First-principles data

compound, symmetry, theory, remark, result, measured
LiGe2N3, "Cmc21, No. 36", hybrid DFT (HSE06), -, calculated E_g^dir 4.38 eV, "optical gap = 3.9 eV (at room temperature, by diffuse reflectance, on a powder)"
calcium cadmium hafnium oxide CaCdHf2O6, "R3, No. 146", hybrid DFT (HSE06), -, calculated E_g^dir 5.40 eV, -
CdZn3S4, I-42m, HSE06+D3, -, calculated E_g^dir 3.04 eV; calculated band gap with SOC 3.01 eV; mass density 4.44 g cm⁻³; signed distance to the hull of all other phases (positive above) 9 meV per atom, "Cd0.25Zn0.75S (alloy, P63mc): band gap = 3.2 eV (film, optical absorption)"
monoclinic La2SiO5, -, hybrid DFT (HSE06), -, calculated E_g^dir 6.30 eV; calculated band gap with SOC 6.22 eV, "optical gap = 4.94 eV (undoped, indirect-allowed Tauc plot, diffuse reflectance)"
ordered GaAs0.75P0.25, "P-43m, No. 215", r²SCANh, -, calculated E_g^dir 1.81 eV; calculated band gap with SOC 1.72 eV; mass density 5.06 g cm⁻³; signed distance to the hull of all other phases (positive above) 7 meV per atom, "GaAs0.75P0.25 (alloy, F-43m): band gap = 1.72 eV (film, photoluminescence)"
calcium aluminum sulfide CaAl2S4, "P-3m1, No. 164", hybrid DFT (HSE06), -, calculated E_g^dir 2.73 eV, "CaAl2S4 (Fddd): band gap = 4.63 eV (single crystal, 300 K, optical energy gap)"
ordered GeTe0.75S0.25, "P2/c, No. 13", r²SCANh, -, calculated E_g^dir 0.81 eV; calculated band gap with SOC 0.72 eV; mass density 5.51 g cm⁻³; signed distance to the hull of all other phases (positive above) 108 meV per atom, -
ordered CdTe0.8Se0.2, "P3m1, No. 156", r²SCANh, -, calculated E_g^dir 1.28 eV; calculated band gap with SOC 1.01 eV; mass density 5.66 g cm⁻³; signed distance to the hull of all other phases (positive above) 15 meV per atom, "CdTe0.8Se0.2 (alloy, F-43m): band gap = 1.43 eV (photoluminescence)"
potassium barium niobium sulfide KBaNbS4, "Pnma, No. 62", hybrid DFT (HSE06), -, calculated E_g^dir 2.97 eV, -
Mg3PON3, Pmn21, hybrid DFT (HSE06), -, calculated E_g^dir 4.85 eV, -
SrGe7P10, "P1, No. 1", hybrid DFT (HSE06), -, calculated E_g^dir 1.54 eV; calculated band gap with SOC 1.32 eV, -
barium palladium oxide Ba4PdO6, "R-3c, No. 167", hybrid DFT (HSE06), -, calculated E_g^dir 2.90 eV; calculated band gap with SOC 2.89 eV, -
AlCdSbTe, "Pmn21, No. 31", hybrid DFT (HSE06), -, calculated E_g^dir 1.75 eV; calculated band gap with SOC 1.53 eV; mass density 5.04 g cm⁻³; signed distance to the hull of all other phases (positive above) 11 meV per atom, -
NbLaNaKO5, "P4/nmm, No. 129", hybrid DFT (HSE06), -, calculated E_g^dir 5.12 eV, -
double perovskite MgLa2GeO6, -, hybrid DFT (HSE06), -, calculated E_g^dir 6.24 eV; calculated band gap with SOC 6.10 eV; mass density 6.69 g cm⁻³; signed distance to the hull of all other phases (positive above) 3 meV per atom, -
In2ZnGeO6, "R3, No. 146", hybrid DFT (HSE06), -, calculated E_g^dir 3.34 eV, -
CaZrSi2O7, C2, hybrid DFT (HSE06), -, calculated E_g^dir 6.62 eV, -
BiTi2O6, P-31m, DFT (r2SCAN), -, calculated E_g^dir 1.64 eV, -
In2TeO6, "P321, No. 150", DFT (r2SCAN), -, calculated E_g^dir 2.06 eV, -
KCd(OCN)3, Pnma, hybrid DFT (HSE06), -, calculated E_g^dir 5.83 eV, -
BeGeN2, "Pna21, No. 33", hybrid DFT (HSE06), -, calculated E_g^dir 5.06 eV; calculated band gap with SOC 5.06 eV, "BeGeN2 (Pmc21): band gap = 4.9 eV (powder, diffuse reflectance)"
CuPt-type In0.5Ga0.5P, -, hybrid DFT (HSE06), -, calculated E_g^dir 1.49 eV, "band gap = 1.8 eV (spontaneously ordered sample, approximate value)"
NaNdO2, I41/amd, hybrid DFT (HSE06), 4f levels left out, calculated E_g^dir 4.99 eV, -
gadolinium zirconium oxide Gd2ZrO5, "Cmcm, No. 63", hybrid DFT (HSE06), -, calculated E_g^dir 5.59 eV; calculated band gap with SOC 5.46 eV, -